{"compound": "hexagonal NbNi2Al", "space_group": "P63/mmc, No. 194", "system": "(10-10) face, 10.4 Å slab", "method": "PBEsol+DMFT", "computed electronic band gap [eV]": 0.00, "lab value": "bulk NbNi2Al (Fm-3m): band gap 0 eV (a metal, no gap)"}
{"compound": "Ti2Nb", "system": "(001) slab, about 13 Å thick, with zirconium in place of the outermost titanium", "method": "HSE", "computed electronic band gap [eV]": 0.00}
{"compound": "monoclinic ordered Hf0.8Zr0.2S0.8Se1.2", "space_group": "Cm, No. 8", "system": "freestanding sheet, layer number N = 1", "method": "HISS", "computed electronic band gap [eV]": 1.80}
{"compound": "tetragonal WRu2Ga", "space_group": "P4/mmm, No. 123", "system": "(110) face, 4.2 Å slab", "method": "r²SCAN", "computed electronic band gap [eV]": 0.00}
{"compound": "rhombohedral La2CuSi", "space_group": "R3m, No. 160", "system": "(11-20) face, 6.3 Å slab", "method": "HSE", "computed electronic band gap [eV]": 0.00}
{"compound": "tetragonal ScHfZn2", "space_group": "P4/mmm, No. 123", "system": "(110) face, 4.6 Å slab", "method": "r²SCAN", "computed electronic band gap [eV]": 0.00}
{"compound": "RbScS2", "space_group": "R-3m", "system": "(11-20) surface, 11.4 Å film", "method": "DFT-LDA", "computed electronic band gap [eV]": 1.70}
{"compound": "orthorhombic AuSn", "space_group": "Pnma, No. 62", "method": "HSE", "computed electronic band gap [eV]": 0.00, "lab value": "AuSn (B8_1, P63/mmc): band gap 0 eV (a metal, no gap)"}
{"compound": "YPd5Al2", "space_group": "I4/mmm", "system": "(100) surface, 10.2 Å film", "method": "rev-vdW-DF2", "computed electronic band gap [eV]": 0.00}
{"compound": "tetragonal HgSb2", "space_group": "I41/amd, No. 141", "system": "(110) face, 6.2 Å slab", "method": "HSE12s", "computed electronic band gap [eV]": 0.00}
{"compound": "YNb2B6", "system": "(10-10) slab, thickness ≈ 14 Å, indexed as {11-20} in the underlying hexagonal cell, V substituted for the outermost Nb", "method": "HSE", "computed electronic band gap [eV]": 0.00}
{"compound": "monoclinic AgZnGaSe3", "space_group": "Cm, No. 8", "system": "(010) face, 4.0 Å slab", "method": "N12-SX", "computed electronic band gap [eV]": 2.85}
{"compound": "monoclinic TaMo2S3Se3", "space_group": "Cm, No. 8", "system": "freestanding sheet, 2-layer", "method": "HISS", "computed electronic band gap [eV]": 0.00}
{"compound": "orthorhombic CdGeAsP", "space_group": "I212121, No. 24", "method": "TPSSh", "computed electronic band gap [eV]": 0.95}
{"compound": "Na6H2Cl3F", "space_group": "Cm", "method": "r²SCAN+D3(BJ)", "computed electronic band gap [eV]": 4.21}
{"compound": "tetragonal Ca5Mg4Al", "space_group": "P4/mmm, No. 123", "system": "(110) face, 8.2 Å slab", "method": "GGA-PBEsol", "computed electronic band gap [eV]": 0.00}
{"compound": "tetragonal MnFe2Ni3", "space_group": "P4/nmm, No. 129", "system": "(100) face, 3.5 Å slab", "method": "DFT-LDA", "computed electronic band gap [eV]": 0.00}
{"compound": "LaIr4B4", "space_group": "P42/n", "system": "(001) surface, 7.9 Å film", "method": "HSE", "computed electronic band gap [eV]": 0.00}
{"compound": "monoclinic Cu2RhSe4", "space_group": "P2/m, No. 10", "system": "(001) face, 17.1 Å slab", "method": "HSEsol", "computed electronic band gap [eV]": 0.00}
{"compound": "orthorhombic NbNiTe5", "space_group": "Cmcm, No. 63", "system": "freestanding sheet, layer number N = 1", "method": "HSEsol", "computed electronic band gap [eV]": 0.00}
{"compound": "BaAuAs", "space_group": "Cmcm", "method": "HSE", "computed electronic band gap [eV]": 0.00}
{"compound": "BaCF", "space_group": "C2/m", "system": "(010) surface, 6.5 Å film", "method": "HISS", "computed electronic band gap [eV]": 4.43}
{"compound": "CsRbTlBi", "space_group": "Imm2", "method": "DFT-LDA", "computed electronic band gap [eV]": 0.00}
{"compound": "TiTaWAl", "system": "(110) slab, about 12 Å thick, with copper in place of the outermost aluminum", "method": "r²SCAN", "computed electronic band gap [eV]": 0.00}
{"compound": "triclinic ordered Hf0.5Zr0.5Se2I2", "space_group": "P1, No. 1", "method": "HSE06+D3", "computed electronic band gap [eV]": 1.98}
{"compound": "tetragonal BaPt4B4", "space_group": "I4/m, No. 87", "system": "(001) face, 3.5 Å slab", "method": "HISS", "computed electronic band gap [eV]": 0.00}
{"compound": "β-cristobalite-type GeO2", "space_group": "I-42d", "system": "(110) surface, 5.4 Å film", "method": "PBE0@PBE", "computed electronic band gap [eV]": 5.05, "lab value": "bulk GeO2 (rutile, P42/mnm): band gap 4.68 eV"}
{"compound": "FeCr2S4", "space_group": "C2/m", "method": "HSEsol", "computed electronic band gap [eV]": 0.00}
{"compound": "CdSiPAs", "space_group": "Cc", "system": "(010) surface, 8.1 Å film", "method": "PBEsol+D3", "computed electronic band gap [eV]": 0.82}
{"compound": "InAl2P2As", "space_group": "Imm2", "method": "HSE", "computed electronic band gap [eV]": 2.00}
{"compound": "orthorhombic Au3Ag2BiIn2", "space_group": "Fmmm, No. 69", "method": "HSE", "computed electronic band gap [eV]": 0.00}
{"compound": "Ba3Y2O6", "space_group": "I4/mmm", "method": "vdW-DF3-opt1", "computed electronic band gap [eV]": 2.56}